First-principles data

crystal, space group, theory, result, measured
C16H19NO, P-1, r2SCAN+rVV10 shifted to the HSE06 gap, "n (λ = 589 nm, E at 25° to b) 1.64; refractive index n at 8° from [100] (λ = 589 nm) 1.79; 589 nm refractive index for polarization 22° off the c-axis 2.07", -
Rb4TlCl5, I4/m, r2SCAN+rVV10 shifted to the HSE06 gap, ordinary index no at 589 nm (E ⊥ c) 1.68; real part of the refractive index for E ∥ c at 589 nm 1.70, -
C12H8Ag3N3O7, P-1, r2SCAN+rVV10 shifted to the HSE06 gap, "n (λ = 589 nm, E at 11° to b) 1.81; refractive index n at 22° from [100] (λ = 589 nm) 1.93; 589 nm refractive index for polarization 41° off the c-axis 1.98", -
NaLi2IBr2, Cmc21, r2SCAN+rVV10 shifted to the HSE06 gap, na(589 nm) 1.73; refractive index at 589 nm for light polarized along b 1.72; real part of the refractive index for E ∥ c at 589 nm 1.73, -
KLiReF6, P-31c, r2SCAN shifted to the HSE06 gap, ordinary index no at 589 nm (E ⊥ c) 1.47; real part of the refractive index for E ∥ c at 589 nm 1.46, -
Ca2TeAt2, P-3m1, r2SCAN+rVV10 shifted to the HSE06 gap, ordinary index no at 589 nm (E ⊥ c) 2.35; real part of the refractive index for E ∥ c at 589 nm 2.33, -
Na3OsN3, Cmcm, r2SCAN shifted to the HSE06 gap, na(589 nm) 2.24; refractive index at 589 nm for light polarized along b 2.20; real part of the refractive index for E ∥ c at 589 nm 1.87, -
rokühnite (FeCl2·2H2O), -, r2SCAN+U+rVV10 shifted to the HSE06 gap, refractive index at 589 nm for light polarized along b 1.70; refractive index n at 38° from [100] (λ = 589 nm) 1.70; 589 nm refractive index for polarization 46° off the c-axis 1.79, "refractive index 1.633 (at 589 nm, middle principal value, optical data)"
C13H24ClNO, P-1, r2SCAN+rVV10 shifted to the HSE06 gap, "n (λ = 589 nm, E at 33° to b) 1.58; refractive index n at 36° from [100] (λ = 589 nm) 1.71; 589 nm refractive index for polarization 23° off the c-axis 1.73", -
PbSeO4, I41/a, r2SCAN shifted to the HSE06 gap, ordinary index no at 589 nm (E ⊥ c) 2.07; real part of the refractive index for E ∥ c at 589 nm 2.05, "PbSeO4 (orthorhombic): refractive index 1.98 (at 589 nm, greatest principal value)"
FrNa2AsS4, I-42m, r2SCAN+rVV10 shifted to the HSE06 gap, ordinary index no at 589 nm (E ⊥ c) 2.04; real part of the refractive index for E ∥ c at 589 nm 2.02, -
Li2Tl2USe4, C2/m, r2SCAN+rVV10 shifted to the HSE06 gap, refractive index n at 3° from [100] (λ = 589 nm) 2.56; refractive index at 589 nm nearly normal to the ab plane 2.64; refractive index at 589 nm for light polarized along b 2.68, -